DFT results

ordered In0.25Ga0.75Sb0.25P0.75 [R3m] / r²SCAN / formation energy per atom -0.34 eV per atom
KMg4AsO3 [P-6m2] / LDA (remark: doubtful: it includes the strain energy of another functional's geometry) / formation energy per atom -1.85 eV per atom
Rh2CoNiTiAl3 [Amm2] / LDA (remark: doubtful: it includes the strain energy of another functional's geometry) / formation energy per atom -0.82 eV per atom
anti-rutile dititanium nitride / PET-MAD-S 1.6 (machine-learned potential) / formation energy per atom -1.50 eV per atom; vs experiment: formation enthalpy = -397.4 kJ/mol (handbook value quoted as experimental)
PbSnI6 [R3], 2D sheet, 1 ML / PBE+D3 / formation energy per atom -0.69 eV per atom
Ga6P2As3Sb [Cm] / r²SCAN / formation energy per atom -0.39 eV per atom
GeLu2TiO6 [R3] / optB88-vdW / formation energy per atom -3.16 eV per atom
ScIn2Ga3Al6P12 [P1] / LDA / formation energy per atom -0.48 eV per atom